Computed values

crystal; space group; system; method; remark; mean atomic volume [Å³/atom]; experiment
KCN; Cc; at 0.5 GPa; DFT (PBEsol); -; 21.5; -
Ga2 Ta1 Zr3; #164; -; DFT (r2SCAN); -; 19.1; -
Ag1 In1 Sn1; #12; uniaxial strain ∥ [001]: -2%; DFT (PBEsol); -; 24.0; -
Bi1 La3 Se2; #164; -; PET-OMAD-S (machine-learned potential); -; 30.0; -
Al1 Ga1 In2 O4; #82; -; hybrid DFT (HSE06); -; 15.5; -
Co5 In2 Ni1; #160; -; DFT (PBEsol); -; 13.1; -
Nb4 Rh5 V1; #123; -; DFT (r2SCAN); -; 15.2; -
CdCr2SnO6; R3; -; DFT (r2SCAN); -; 11.0; -
Cs2PtF6; Fm-3m; -; DFT (LDA); -; 17.8; -
O10 Os9; #2; -; DFT (PBEsol); -; 11.3; -
Hf2 Nb1 S5 Te1; #8; -; r2SCAN+D3(BJ); -; 22.7; -
Pd5 Zr3; #123; uniaxial strain ∥ [110]: +0.75%; PET-OMat-S (machine-learned potential); -; 17.9; -
C17H15NO4; P1; -; rVV10; doubtful: the cell isn't fully relaxed; 9.2; volume 10.02 Å³/atom (293 K, diffraction)
Bi1 Cu3 S4; #215; -; r2SCAN-L; -; 20.5; -
V4CrMn; P4/mmm; -1.2% biaxial strain in the (100) plane; PET-OMat-S (machine-learned potential); -; 12.3; -
Cd5S3Te2; Imm2; -; PET-OMat-S (machine-learned potential); -; 29.8; -